DFT results

DFT-PBEsol run on Sn6C5Ge (No. 8) (remark: doubtful: it includes the strain energy of another functional's geometry) finished: heat of formation = 0.78 eV per atom
DFT-PBEsol run on Li3Ca3CdPb (No. 166) finished: heat of formation = -0.14 eV per atom
SevenNet-0 (machine-learned potential) run on CdHfSi2O7 (No. 5) finished: heat of formation = -2.76 eV per atom
DFT (LDA) run on GeSb2O6 (P-31m) (remark: doubtful: it includes the strain energy of another functional's geometry) finished: heat of formation = -1.59 eV per atom
PET-OMat-S (machine-learned potential) run on NiLiSe2S2 (No. 10) finished: heat of formation = -0.41 eV per atom
DFT-PBEsol run on YTaO4 (P-4m2) finished: heat of formation = -3.16 eV per atom [measured: YTaO4 (M' monoclinic, P2/c): formation enthalpy = -2067 kJ/mol (powder, 298 K, oxide melt solution calorimetry with literature oxide enthalpies)]
PET-MAD-S 1.6 (machine-learned potential) run on ordered Ge0.2Si0.8C (No. 44) finished: heat of formation = -0.20 eV per atom
DFT-PBE run on Ge2Sb2Te5 (Cm) finished: heat of formation = -0.07 eV per atom [measured: Ge2Sb2Te5 (layered tetradymite-like, P-3m1): formation enthalpy = -96.16 kJ/mol (298 K, silver-saturated, extrapolated from 455-505 K, EMF of galvanic cells)]